Calculated properties

kesterite-type Ag₂ZnGeS₄ by DFT-r2SCAN → gap slope with pressure 40.9 meV/GPa, computed gap slope with log volume -2.69 eV, computed least direct gap slope with log volume -2.69 eV, hydrostatic bulk modulus 65.9 GPa
Cs2 F6 K1 V1 (No. 166) by r²SCAN+U → gap slope with pressure -10.3 meV/GPa, computed gap slope with log volume 0.42 eV, computed least direct gap slope with log volume 0.30 eV, log moment slope with log volume 0.02, hydrostatic bulk modulus 40.2 GPa
Ba1 Li2 O4 Si1 (No. 185) by DFT-r2SCAN → gap slope with pressure 66.0 meV/GPa, computed gap slope with log volume -5.39 eV, computed least direct gap slope with log volume -5.39 eV, hydrostatic bulk modulus 81.6 GPa
B2 H2 In2 K2 O18 P4 (No. 2) by DFT-r2SCAN → gap slope with pressure 84.0 meV/GPa, computed gap slope with log volume -4.64 eV, computed least direct gap slope with log volume -4.15 eV, hydrostatic bulk modulus 55.2 GPa
Ba3 La1 O6 Rh1 (No. 167) by DFT-r2SCAN → gap slope with pressure 12.8 meV/GPa, computed gap slope with log volume -1.30 eV, computed least direct gap slope with log volume -1.46 eV, hydrostatic bulk modulus 102 GPa
Ge1 Li2 O4 Zn1 (No. 7) by DFT-r2SCAN → gap slope with pressure 25.7 meV/GPa, computed gap slope with log volume -2.32 eV, computed least direct gap slope with log volume -2.32 eV, hydrostatic bulk modulus 90.5 GPa
Ba3 C3 N3 Rh1 (No. 176) by DFT-r2SCAN → gap slope with pressure 0.4 meV/GPa, computed gap slope with log volume -0.02 eV, computed least direct gap slope with log volume -1.66 eV, hydrostatic bulk modulus 52.5 GPa
F6 O1 Pb2 V1 (No. 15) by r²SCAN+U → gap slope with pressure -2.5 meV/GPa, computed gap slope with log volume 0.13 eV, computed least direct gap slope with log volume 0.22 eV, log moment slope with log volume 0.04, hydrostatic bulk modulus 50.7 GPa
Mg1 O4 V2 (No. 88) by r²SCAN+U → gap slope with pressure -7.4 meV/GPa, computed gap slope with log volume 1.31 eV, computed least direct gap slope with log volume 1.74 eV, log moment slope with log volume 0.25, hydrostatic bulk modulus 177 GPa
Ag3AuO2 (R-3m) by DFT-r2SCAN → gap slope with pressure 8.3 meV/GPa, computed gap slope with log volume -0.60 eV, computed least direct gap slope with log volume -0.99 eV, hydrostatic bulk modulus 72.5 GPa
F19 Fe10 O1 (No. 38) by r²SCAN+U → gap slope with pressure -12.7 meV/GPa, computed gap slope with log volume 1.43 eV, log moment slope with log volume 0.07, hydrostatic bulk modulus 113 GPa
C$_{15}$H$_{11}$ClO (No. 2) by r²SCAN+rVV10 → gap slope with pressure -161 meV/GPa, computed gap slope with log volume 1.93 eV, computed least direct gap slope with log volume 1.92 eV, hydrostatic bulk modulus 12.0 GPa
SrCu2(SeO3)2Cl2 (P21) by DFT-r2SCAN → gap slope with pressure -4.9 meV/GPa, computed gap slope with log volume 0.23 eV, computed least direct gap slope with log volume -1.34 eV, log moment slope with log volume 0.07, hydrostatic bulk modulus 45.8 GPa
Cr1 O10 Si4 (No. 2) by r²SCAN+U → gap slope with pressure 79.7 meV/GPa, computed gap slope with log volume -2.69 eV, log moment slope with log volume 0.07, hydrostatic bulk modulus 33.7 GPa
MgGaVO4 (P4122) by r²SCAN+U → gap slope with pressure -4.1 meV/GPa, computed gap slope with log volume 0.79 eV, computed least direct gap slope with log volume 0.54 eV, log moment slope with log volume 0.21, hydrostatic bulk modulus 193 GPa
C₈H₆BrNS₂ (P2₁) by r²SCAN+rVV10 → gap slope with pressure -175 meV/GPa, computed gap slope with log volume 2.13 eV, computed least direct gap slope with log volume 1.42 eV, hydrostatic bulk modulus 12.2 GPa
Mg7NiSi4O16 (P-1) by r²SCAN+U → gap slope with pressure 13.3 meV/GPa, computed gap slope with log volume -1.76 eV, computed least direct gap slope with log volume -2.72 eV, log moment slope with log volume -0.01, hydrostatic bulk modulus 132 GPa
Rb3P6N11 (P4132) by DFT-r2SCAN → gap slope with pressure 92.7 meV/GPa, computed gap slope with log volume -6.45 eV, computed least direct gap slope with log volume -6.45 eV, hydrostatic bulk modulus 69.5 GPa
Na2Sn2S3 (Cm) by r²SCAN+rVV10 → gap slope with pressure -143 meV/GPa, computed gap slope with log volume 3.56 eV, computed least direct gap slope with log volume 3.52 eV, hydrostatic bulk modulus 24.8 GPa
NiGeIrO6 (P-31c) by r²SCAN+U → gap slope with pressure -12.2 meV/GPa, computed gap slope with log volume 1.84 eV, computed least direct gap slope with log volume 1.62 eV, log moment slope with log volume 0.47, hydrostatic bulk modulus 150 GPa
C$_9$H$_{18}$ClN (No. 4) by r²SCAN+rVV10 → gap slope with pressure 268 meV/GPa, computed gap slope with log volume -3.56 eV, computed least direct gap slope with log volume -3.71 eV, hydrostatic bulk modulus 13.3 GPa
Ca3AsBr3 (Pm-3m) by r²SCAN+rVV10 → gap slope with pressure -51.8 meV/GPa, computed gap slope with log volume 2.06 eV, computed least direct gap slope with log volume 2.06 eV, hydrostatic bulk modulus 39.7 GPa
LiCa2ReN4 (P21/m) by DFT-r2SCAN → gap slope with pressure -5.0 meV/GPa, computed gap slope with log volume 0.47 eV, computed least direct gap slope with log volume 0.15 eV, hydrostatic bulk modulus 95.0 GPa
α-AlF$_3$ (No. 167) by DFT-r2SCAN → gap slope with pressure 160 meV/GPa, computed gap slope with log volume -6.10 eV, computed least direct gap slope with log volume -6.10 eV, hydrostatic bulk modulus 38.2 GPa [observed: bulk modulus = 53.06 GPa (powder, 295 K, diamond-anvil X-ray diffraction)]